Crystal	Space group	Case	expt.	Theory	Result
La2PbS4	No. 122	biaxial ε_∥ = -0.8%, (110) plane	-	DFT (PBEsol)	a-axis lattice constant 8.687 Å; length of lattice vector c 8.575 Å; density ρ 6.296 g/cc; average nearest-neighbor distance 2.887 Å; minimum first-shell distance around La 2.870 Å; distance from lanthanum to the furthest atom in its first coordination sphere 3.148 Å
ScNbO4	No. 119	-	-	DFT (PBEsol)	a-axis lattice constant 3.925 Å; length of lattice vector c 10.14 Å; density ρ 4.293 g/cc; average nearest-neighbor distance 1.986 Å
Cd2TeSe	No. 8	+1.5% uniaxial deformation along [010]	-	DFT (r2SCAN)	a-axis lattice constant 16.52 Å; b 4.568 Å; length of lattice vector c 7.691 Å; density ρ 5.574 g/cc; average nearest-neighbor distance 2.714 Å; minimum first-shell distance around Cd 2.661 Å
Nb3W3Co6Ni	No. 8	-	-	DFT (PBEsol)	a-axis lattice constant 8.214 Å; b 4.757 Å; length of lattice vector c 8.952 Å; density ρ 12.39 g/cc; average nearest-neighbor distance 2.473 Å; interaxial angle β in the conventional cell 107.8 degrees
WReS2Se2	No. 187	-	-	rev-vdW-DF2	a-axis lattice constant 3.175 Å; length of lattice vector c 12.95 Å; density ρ 8.701 g/cc; average nearest-neighbor distance 2.483 Å
YAlO3	No. 148	at a pressure of 8 GPa	YAlO3 (Pnma) at ambient pressure: density = 5.37 g/cm³ (298 K, Ce-activated)	DFT (PBEsol)	a-axis lattice constant 5.152 Å; length of lattice vector c 14.03 Å; density ρ 5.063 g/cc; average nearest-neighbor distance 1.943 Å; minimum first-shell distance around Y 2.142 Å; distance from yttrium to the furthest atom in its first coordination sphere 2.336 Å
SnGeBi4Te8	-	two-dimensional crystal, uniaxial strain ε_xx = -1%, x ∥ shortest lattice vector	-	DFT (PBEsol)	a-axis lattice constant 4.282 Å; b 7.531 Å; average nearest-neighbor distance 3.017 Å; thickness d from the bottommost to the topmost atom 11.12 Å; minimum first-shell distance around Te 2.982 Å; distance from tellurium to the furthest atom in its first coordination sphere 3.271 Å
SnGeSeTe	-	two-dimensional crystal	-	DFT (PBE)	a-axis lattice constant 4.222 Å; b 4.713 Å; average nearest-neighbor distance 2.719 Å; thickness d from the bottommost to the topmost atom 2.800 Å
TiCoAl2	No. 139	-	-	DFT (PBE)	a-axis lattice constant 4.404 Å; length of lattice vector c 5.748 Å; density ρ 4.790 g/cc; average nearest-neighbor distance 2.629 Å
MoAl5	P6322	+2% uniaxial strain along [0001]	unstrained MoAl5 (P6322): a = 4.912, c = 8.86 Å (diffraction); unstrained MoAl5 (phase not stated): density = 3.981 g/cm³ (X-ray)	DFT (r2SCAN)	a-axis lattice constant 4.852 Å; length of lattice vector c 9.002 Å; density ρ 4.177 g/cc; average nearest-neighbor distance 2.769 Å; minimum first-shell distance around Mo 2.766 Å; distance from molybdenum to the furthest atom in its first coordination sphere 2.801 Å
BaZn2As2	No. 62	-	a = 10.01, b = 4.246, c = 10.91 Å (diffraction, on the paper's own axes)	DFT-LDA	a-axis lattice constant 9.734 Å; b 4.190 Å; length of lattice vector c 10.65 Å; density ρ 6.392 g/cc; average nearest-neighbor distance 2.612 Å; minimum first-shell distance around As 2.453 Å
In2TeSe	No. 123	-	-	DFT (r2SCAN)	a-axis lattice constant 3.706 Å; length of lattice vector c 7.618 Å; density ρ 6.921 g/cc; average nearest-neighbor distance 3.198 Å
PbCdTe2	R-3m	-	-	DFT (PBEsol)	a-axis lattice constant 4.405 Å; length of lattice vector c 21.49 Å; density ρ 7.930 g/cc; average nearest-neighbor distance 3.067 Å
Ni2GaAl	No. 123	-	-	DFT (PBE)	a-axis lattice constant 4.093 Å; length of lattice vector c 2.927 Å; density ρ 7.250 g/cc; average nearest-neighbor distance 2.516 Å; minimum first-shell distance around Ga 2.516 Å; distance from gallium to the furthest atom in its first coordination sphere 2.516 Å
InAlN2	Cm	-	-	DFT (PBEsol)	a-axis lattice constant 12.30 Å; b 3.298 Å; length of lattice vector c 7.816 Å; density ρ 5.521 g/cc; average nearest-neighbor distance 1.955 Å; interaxial angle β in the conventional cell 104.8 degrees
InGa2AlO6	No. 146	54% unlike-species pairs, R3 ordering	-	DFT (PBE)	a-axis lattice constant 5.123 Å; length of lattice vector c 13.77 Å; density ρ 6.005 g/cc; average nearest-neighbor distance 1.951 Å
GeSi5C2	No. 160	biaxial ε_∥ = +1%, (0001) plane	-	DFT (PBEsol)	a-axis lattice constant 3.332 Å; length of lattice vector c 36.26 Å; density ρ 3.389 g/cc; average nearest-neighbor distance 2.073 Å; minimum first-shell distance around C 1.900 Å; distance from carbon to the furthest atom in its first coordination sphere 2.006 Å
TiMoN2O2	No. 12	biaxial ε_∥ = +0.5%, (010) plane	-	DFT (PBEsol)	a-axis lattice constant 12.75 Å; b 3.710 Å; length of lattice vector c 6.626 Å; density ρ 4.518 g/cc; average nearest-neighbor distance 1.846 Å; minimum first-shell distance around O 1.808 Å
WMoSe4	No. 59	-0.5% uniaxial deformation along [010]	-	PBE+D3(BJ)	a-axis lattice constant 3.280 Å; b 12.69 Å; length of lattice vector c 5.682 Å; density ρ 8.363 g/cc; average nearest-neighbor distance 2.529 Å; minimum first-shell distance around Mo 2.527 Å
RuCoSi2Sb2	No. 160	biaxial ε_∥ = -1%, (0001) plane	-	DFT (PBEsol)	a-axis lattice constant 4.118 Å; length of lattice vector c 20.96 Å; density ρ 7.440 g/cc; average nearest-neighbor distance 2.512 Å; minimum first-shell distance around Co 2.486 Å; distance from cobalt to the furthest atom in its first coordination sphere 2.606 Å
KSrTiBiO6	No. 216	-	-	DFT (PBE)	a-axis lattice constant 8.165 Å; density ρ 5.853 g/cc; average nearest-neighbor distance 2.169 Å
InF3	No. 167	at a pressure of 4 GPa	InF3 (R-3c) at ambient pressure: a = 5.41, c = 14.377 Å (diffraction); InF3 (hexagonal, R-3c) at ambient pressure: density = 4.39 g/cm³ (298 K)	DFT (r2SCAN)	a-axis lattice constant 4.964 Å; length of lattice vector c 14.77 Å; density ρ 5.430 g/cc; average nearest-neighbor distance 2.070 Å; minimum first-shell distance around F 2.070 Å; distance from fluorine to the furthest atom in its first coordination sphere 2.070 Å
ZnPbO2	No. 99	+1.6% uniaxial deformation along [110]	-	rev-vdW-DF2	a-axis lattice constant 4.037 Å; length of lattice vector c 4.020 Å; density ρ 7.720 g/cc; average nearest-neighbor distance 2.129 Å; minimum first-shell distance around Pb 2.383 Å; distance from lead to the furthest atom in its first coordination sphere 2.383 Å
W2Mo2S7Te	No. 156	biaxial ε_∥ = +2.25%, (0001) plane	-	PBE+D3(BJ)	a-axis lattice constant 3.262 Å; length of lattice vector c 24.45 Å; density ρ 6.718 g/cc; average nearest-neighbor distance 2.448 Å; minimum first-shell distance around W 2.431 Å; distance from tungsten to the furthest atom in its first coordination sphere 2.432 Å